Calculated properties

r²SCAN predicts that the aluminum antimonide AlSb (under biaxial strain of +4.5% in the (001) plane, other dimensions fixed) has a theoretical minimum direct energy gap of 1.134 eV. When unstrained AlSb (F-43m) is measured, the smallest direct gap is 2.22 eV (300 K).

optB88-vdW predicts that ordered Sc$_{0.75}$Al$_{0.25}$N (space group I4/mmm, #139) (under biaxial strain of +1% in the (001) plane, other dimensions fixed) has an orientationally averaged effective hole mass (harmonic average) of 0.350 m_e.

PBEsol gives BAlN2 (space group R3m) a theoretical minimum direct energy gap of 3.824 eV.

PBEsol predicts that LiBGeO$_4$ (space group I-4, #82) (ε$_{biax}$ = +0.8% in the (001) plane) (remark: doubtful) has an orientationally averaged effective hole mass (harmonic average) of 4.072 m_e.

r²SCAN gives ZrHfCSi (space group P4/mmm, #123) (remark: without LO-TO splitting) a highest optical phonon frequency at Γ of 467 cm^-1.

PBE predicts that rhombohedral Sb (space group R-3m) (at 0.5 GPa) has a mean atomic volume of 31 A^3/atom. When Sb (R-3m) at ambient pressure is measured, the volume is 29.99 Å³/atom (78 K, diffraction).

PBEsol gives the Ti-Ru-Ag-Cu compound TiRuAgCu (space group I-4m2, #119) a mass per unit volume of 9.532 g/cm³, an average distance from each atom to its closest neighbor of 2.548 Å, an a of 3.603 Å, a lattice parameter c of 8.598 Å and a ⟨d⟩ from the Cu site to its 12 NNs of 2.719 Å.

PBE+D3 predicts that the sodium mercury oxide Na$_2$HgO$_2$ (space group I4/mmm, #139) (under biaxial strain of -4.5% in the (001) plane, other dimensions fixed) (remark: doubtful) has an orientationally averaged effective hole mass (harmonic average) of 1.831 m_e.

PBE predicts that the Ca-Pt compound CaPt$_5$ (space group P6/mmm, #191) has a theoretical energy band gap of 0.0 eV.

PBEsol gives SiC (space group P-6m2, #187) a mass per unit volume of 3.722 g/cm³, an average distance from each atom to its closest neighbor of 2.080 Å, an a of 2.844 Å, a lattice parameter c of 2.554 Å and a minimum pair distance r$_{min}$ around Si sites of 2.080 Å. Experimentally, SiC (α (6H), P63mc) has a density of 3.2 g/cm³.

PBE predicts that antifluorite K$_2$Se (at 2 gigapascals) has a mean atomic volume of 35 A^3/atom. As measured, K2Se (Fm-3m) at ambient pressure has a volume of 37.69 Å³/atom (diffraction).

PBEsol gives WC-type MoP (uniaxially strained by +1.6% along [0001], zero transverse strain) a ρλ perpendicular to the c-axis of 12.61 10⁻¹⁶ Ω m², a ρ$_0$ × λ (∥ c) of 8.984 10⁻¹⁶ Ω m², an energy relative to the unstrained structure of 5.750 meV/atom and a tension-positive uniaxial stress of 7.908 GPa.